[PBEsol] rutile HfO2 (P42/mnm), -0.8% biaxial strain in the (001) plane: conduction-band effective mass = 0.74 m_0
[LDA] trigonal ordered AlSe0.75S0.25 (P3m1), +1.5% (0001) biaxial strain: hole conductivity effective mass (directional harmonic mean) = 0.399 m_0
[SevenNet-0 (machine-learned potential)] monoclinic Zn5Mg2O7 (Cm), -2.4% (001) biaxial strain: volume per atom = 12.1 Å^3/atom
[PBE] MoS2, ultrathin sheet, both in-plane lattice constants changed by +2%: nearest-neighbor distance averaged over all atoms = 2.429 Å, thickness between the outermost atoms = 3.430 Å, minimum distance from Mo to its nearest neighbors = 2.398 Å, longest Mo–neighbour distance in the first coordination sphere = 2.813 Å
[PET-OMat-S (machine-learned potential)] orthorhombic Ni4PtMnFe2 (Pmm2) (remark: not the ground state): E_f = -0.10 eV atom⁻¹
[PBE+D3(BJ)] GeSi3C3Sn (Pm): electronic DOS in a window of about ±0.2 eV centered on the Fermi energy = 0.104 states/eV per atom
[MACE-MPA-0 (machine-learned potential)] rhombohedral Ti3MoGe4 (R3): c44 = 56.45 GPa
[PBEsol] GaAl2AsSb2 (Pm) (remark: doubtful: it includes the strain energy of another functional's geometry): E_f = -0.18 eV atom⁻¹
[PBE+U] Co2InFeO5 (P63/mmc): E_f = -1.59 eV atom⁻¹
[PBEsol] tetragonal Mn2Sb (P4/nmm), -2.4% biaxial strain in the (001) plane: electronic DOS in a window of about ±0.4 eV centered on the Fermi energy = 0.847 states/eV per atom, maximum spin magnetic moment on a single atom = 3.110 μB [measured: unstrained Mn2Sb (P4/nmm): ordered moment 3.87 μB (for Mn, the larger of two Mn sites' moments, by neutron diffraction)]
[PW91] Co7GeSi (P3m1), at 9 GPa: net spin moment = 0.93 Bohr magnetons per atom
[PBE] tetragonal Al3PtCoNi (P4mm): E_f = -0.70 eV atom⁻¹
[MACE-MPA-0+D3(BJ) (machine-learned potential)] rhombohedral Sb2Te3 (R-3m), -1.5% (0001) biaxial strain: frequency of the lowest Γ-point optical mode (negative values denote imaginary frequencies) = 55.21 cm⁻¹
[SevenNet-0 (machine-learned potential)] BaLaInO4 (I4mm): frequency of the lowest Γ-point optical mode (negative values denote imaginary frequencies) = -106.7 cm⁻¹
[PBEsol] tetragonal Ga2IrMn (P4/mmm), under uniaxial strain of -0.5% in the [100] direction: volume per atom = 13.4 Å^3/atom
[PBE] face-centered cubic Ag, under uniaxial strain of +3.6% in the [110] direction: mass density = 9.940 g cm⁻³, nearest-neighbor distance averaged over all atoms = 2.921 Å, minimum distance from Ag to its nearest neighbors = 2.921 Å, longest Ag–neighbour distance in the first coordination sphere = 3.039 Å, average strain perpendicular to the loading direction = -1.253 % [measured: unstrained Ag (Fm-3m): density 10.5 g/cm³ (pure)]
[optB86b-vdW] CdZn2O3 (P3m1) (remark: doubtful: it includes the strain energy of another functional's geometry): E_f = -1.39 eV atom⁻¹
[PBEsol] TaNb2Ru9 (P-3m1), -2.4% biaxial strain in the (10-10) plane: electronic DOS in a window of about ±0.4 eV centered on the Fermi energy = 1.062 states/eV per atom, strain energy per atom = 31.77 meV/atom, avg. in-plane stress (+ = tension) = -14.97 GPa
[GW (G0W0 from PBE)] anatase TiO2: calculated Eg = 3.52 eV [measured: band gap 3.2 eV (anatase, bulk)]
[PBEsol] monoclinic BiCsO2 (C2/c): calculated Eg = 2.30 eV
[PBE] hcp Pd (P63/mmc): electronic DOS in a window of about ±0.2 eV centered on the Fermi energy = 2.425 states/eV per atom, Fermi velocity averaged over the Fermi surface = 2.168 10⁵ m/s
[PBE] Zr2V (P-6m2) (remark: doubtful): Fermi velocity averaged over the Fermi surface = 2.526 10⁵ m/s
[PBE+D3(BJ)] monoclinic ordered HfSe1.25Te0.75 (Cm), Cm ordering, 54% unlike pairs: volume per atom = 26.0 Å^3/atom
[LAK] hexagonal Bi2Ba (P6/mmm), at the lattice parameters of BaSb2: electronic DOS in a window of about ±0.2 eV centered on the Fermi energy = 0.550 states/eV per atom
[r2SCAN] CrMoO6 (P21/m): calculated minimum direct band gap = 1.898 eV
[PBE] monoclinic Al4In4NP7 (Cm): volume per atom = 22.1 Å^3/atom
[LDA] rhombohedral Hg5Mg3Se2Te6 (R3m): mass density = 6.613 g cm⁻³, nearest-neighbor distance averaged over all atoms = 2.719 Å, lattice parameter a = 4.469 Å, unit-cell parameter c = 87.08 Å, average Hg-site bond length (4 nearest neighbors) = 2.742 Å
[PBE] scheelite-type AgTcO4 (I41/a): conduction-band effective mass = 1.14 m_0
[r²SCAN+rVV10] hexagonal WNbS2Te2 (P-6m2): calculated Eg = 0.00 eV
[PET-OMat-S (machine-learned potential)] HfN (F-43m): volume per atom = 14.8 Å^3/atom [measured: HfN (Fm-3m): volume 11.53 Å³/atom (diffraction)]
[PET-MAD-S 1.6 (machine-learned potential)] rock-salt HfC (Fm-3m), +2% uniaxial strain along [001], other dimensions held: strain energy per atom = 7.234 meV/atom, uniaxial tensile stress (negative in compression) = 8.903 GPa
[AM05] rhombohedral ordered Cd0.5Zn0.5Se (R3m): calculated Eg = 0.82 eV [measured: Cd0.5Zn0.5Se (alloy, F-43m): band gap 2.1 eV (experimental value quoted from Adachi's 2009 compilation)]